r2SCAN+SOC gives ordered Mg0.5Hg0.25Zn0.25S [P3m1, no. 156] a hole effective mass (harmonic mean over directions) of 0.501 m₀.
OFR2 gives a neutral Se antisite on the Sn site (site 1 of 4) in ZrSn4S7Se3 [P3m1, no. 156] (45 atoms per supercell) a theoretical largest gap near E_F of 0.720 eV and a theoretical energy gap between occupied and unoccupied states of 0.720 eV.
Experiment gives undoped LiCoPO4 (Pnma) an optical gap of 4.6 eV (powder, main absorption edge in diffuse reflectance). PBEsol0 predicts that a neutral vacancy on the O sublattice (3-fold site) in LiCoPO4 [C2/c, no. 15] (42 atoms per supercell) has a theoretical largest gap near E_F of 4.440 eV, a theoretical energy gap between occupied and unoccupied states of 4.440 eV, a net spin magnetization integrated over the cell of 18 μ_B and a maximum local spin moment of 2.707 μ_B.
DFT-PBEsol gives the (110) surface of HfTi2C2N [I4mm] (8.8 Å film) a surface energy γ of 1.56 J/m2.
BEEF-vdW gives Li replacing Co in B2 CoAl [Pm-3m, no. 221] (1 out of 16) a mean density of states in a window of roughly ±0.4 eV centred on E_F of 0.475 states/eV per atom.
PET-OMat-S (machine-learned potential) predicts that Ba2Ca4AlPb [P-1, no. 2] has an E_form of -0.24 eV per atom.
DFT-HSE06 gives a neutral Ca-on-Zn antisite in CaLaZn [I4mm] (27-atom cell, from the pure elements) (remark: doubtful: it includes the strain energy of another functional's geometry) a ΔE_f of 1.59 eV.
GAM gives YbBi2O4I [P4/mmm, no. 123] a mean density of states in a window of roughly ±0.4 eV centred on E_F of 0.617 states/eV per atom.
DFT-PBEsol gives Ga substituting for Sn (site 2 of 2) in CaPd12Sn3 [P4/mmm] (1 in 6) a mean density of states in a window of roughly ±0.4 eV centred on E_F of 0.610 states/eV per atom.
DFT-HSE06 predicts that Nb substituting for Ti in δ′-Ti2N [I41/amd] (2.78% Nb) has a mean density of states in a window of roughly ±0.4 eV centred on E_F of 0.310 states/eV per atom.
DFT-r2SCAN gives a neutral interstitial H atom in BaLa2RuO6 [R-3, no. 148] (40 atoms per supercell) a theoretical energy gap between occupied and unoccupied states of 0.140 eV.
DFT (LDA) predicts that MnB2 [C2/m] has a mean density of states in a window of roughly ±0.4 eV centred on E_F of 0.619 states/eV per atom.
DFT-HSE06 predicts that Cl substituting for Te in Hg3Se2Te [Cc] (1 in 6) (remark: doubtful: it includes the strain energy of another functional's geometry) has a substitutional energy of -0.12 eV.
DFT-HSE06 predicts that Sr5CaO6 [C2/m, no. 12] has an E_form of -2.79 eV per atom.
DFT (LDA) gives a slab cut parallel to the (100) plane of ScHfCu (approx. thickness 8 Å, Au instead of the outermost Cu) a mean density of states in a window of roughly ±0.2 eV centred on E_F of 1.290 states/eV per atom and a maximum local spin moment of 0.000 μ_B.
DFT-r2SCAN gives Al replacing Ge in A15 Mo3Ge [Pm-3n, no. 223] (12.5% Al-doped) a mean density of states in a window of roughly ±0.4 eV centred on E_F of 0.480 states/eV per atom.
DFT-r2SCAN predicts that Sc2MnTiO6 [R3, no. 146] has a maximum local spin moment of 4.216 μ_B.
DFT-r2SCAN gives Si replacing Al in ordered In0.5Ga0.25Al0.25P [I-42m, no. 121] (1 out of 4) an a-axis lattice constant of 5.693 angstrom, a lattice parameter c of 11.27 angstrom, an average bond length at the dopant site (4 nearest neighbors) of 2.296 angstrom and a change in average atomic volume of -0.262 %.
DFT-HSE06 gives the (11-20) face of Ge5Si4C [R3m, no. 160] (film thickness 3.8 Å) a CBM depth below vacuum of 4.47 eV.
r2SCAN+rVV10 gives a neutral vacancy on the Nb sublattice in Ba2TlNbO6 [R-3, no. 148] (supercell size: 40 atoms, reference: pure elements) a ΔE_f of 17.84 eV.
DFT-r2SCAN predicts that neutral interstitial N in ordered In0.4Ga0.6N [Cm, no. 8] (supercell size: 30 atoms, reference: pure elements) has a ΔE_f of 3.60 eV.
HSE12s predicts that La2Ag3CuAl4 [P-4m2, no. 115] has a mean density of states in a window of roughly ±0.4 eV centred on E_F of 0.540 states/eV per atom.
DFT-HSE06 gives the (010) face of CsNa2F3 [Immm, no. 71] (film thickness 4.6 Å) a surface energy γ of 0.26 J/m2.
vdW-DF3-opt2 gives the (10-10) surface of Nb6CN2 [P-31m] (18.4 Å film) a mean density of states in a window of roughly ±0.2 eV centred on E_F of 0.572 states/eV per atom.